Simulation summary

Crystal; Space group; Case; experiment; Method; Result
tetragonal MoHf4Si3; #140; +1.6% biaxial strain in the (110) plane; -; TM; density of states within about 0.4 eV of the Fermi energy 0.552 states/eV per atom
orthorhombic HfSi (hafnium monosilicide); #65; -; HfSi (Pnma): volume = 16.97 Å³/atom (diffraction); GGA-PBEsol; mean atomic volume 17.0 Å³/atom